Simulation summary

| Formula | Space group | System | Functional | Remark | Result | experiment |
|---|---|---|---|---|---|---|
| Pt4Se5Te3 | P3m1 | - | PBE+D3(BJ) | - | a-axis lattice constant 3.885 Å; length of lattice vector c 19.54 Å | - |
| Fe | Fm-3m | - | PBEsol | doubtful | a-axis lattice constant 3.403 Å; mass per unit volume 9.415 g/cm3; mean nearest-neighbor separation 2.406 Å; minimum interatomic distance 2.406 Å | Fe (Fm-3m): a = 3.577 Å (nanostructure); Fe (cubic): density 7.87 g/cm³ |
| HO2Sc | Cmc21, no. 36 | N_O center (3-fold site), with 25% nitrogen | r2SCAN+D3(BJ) | - | a-axis lattice constant 3.321 Å; b lattice parameter 13.50 Å; length of lattice vector c 4.030 Å; mean distance between the dopant and the closest atom 1.027 Å; ΔV_atom/V_atom 7.777 % | - |
| Mg3SeTe2 | C2/m, no. 12 | Cl_Se center, with 25% chlorine | r2SCAN | - | a-axis lattice constant 21.35 Å; b lattice parameter 4.127 Å; length of lattice vector c 7.132 Å; mean distance between the dopant and its 6 nearest neighbours 3.000 Å; ΔV_atom/V_atom 1.474 % | - |
| MgO3Zn2 | P3m1, no. 156 | F_O center (next to 3 Mg and 1 Zn), 1/12 substitution | r2SCAN | - | a-axis lattice constant 3.256 Å; length of lattice vector c 7.950 Å; mean distance between the dopant and its 4 nearest neighbours 2.156 Å; ΔV_atom/V_atom 2.745 % | - |
| As2EuNi2 | I4/mmm, no. 139 | Cu_Ni center, with 25% copper | PBE | - | a-axis lattice constant 4.111 Å; length of lattice vector c 10.30 Å; mean distance between the dopant and its 4 nearest neighbours 2.433 Å; ΔV_atom/V_atom 1.683 % | - |
| trigonal Te | - | - | PBE | - | a-axis lattice constant 4.496 Å; length of lattice vector c 5.943 Å; mass per unit volume 6.111 g/cm3; mean nearest-neighbor separation 2.884 Å; minimum interatomic distance 2.884 Å | a = 4.457, c = 5.929 Å (selenium type, hexagonal), density 6.24 g/cm³ (hexagonal-rhombohedral, 293 K) |
| PbSSnTe | R3m, no. 160 | - | PBEsol | - | a-axis lattice constant 4.301 Å; length of lattice vector c 20.98 Å; mass per unit volume 7.199 g/cm3; mean nearest-neighbor separation 2.968 Å; average distance from Te to its 6 nearest neighbors 3.150 Å | - |
| N3Ti2Zr | Immm, no. 71 | - | PBE | - | a-axis lattice constant 3.092 Å; b lattice parameter 4.391 Å; length of lattice vector c 9.288 Å; mass per unit volume 6.031 g/cm3; mean nearest-neighbor separation 2.140 Å; minimum interatomic distance 2.112 Å | - |
| CeTe3 | Cmcm | - | PBE+D3(BJ) | - | a-axis lattice constant 4.351 Å; b lattice parameter 24.97 Å; length of lattice vector c 4.359 Å; mass per unit volume 7.335 g/cm3; mean nearest-neighbor separation 3.145 Å; avg. interlayer spacing 12.48 Å | b = 26.02 Å (single crystal, X-ray diffraction, on the paper's own axes) |
| ordered ZnS0.5Se0.5 | P3m1, no. 156 | - | PBE | - | a-axis lattice constant 3.942 Å; length of lattice vector c 6.475 Å | - |
| WMoC2 | Pmm2 | P substituting for C (next to 4 Mo and 2 W), 12.5% P | PBEsol | - | a-axis lattice constant 2.867 Å; b lattice parameter 2.941 Å; length of lattice vector c 5.087 Å; mean distance between the dopant and its 6 nearest neighbours 2.305 Å; ΔV_atom/V_atom 4.981 % | - |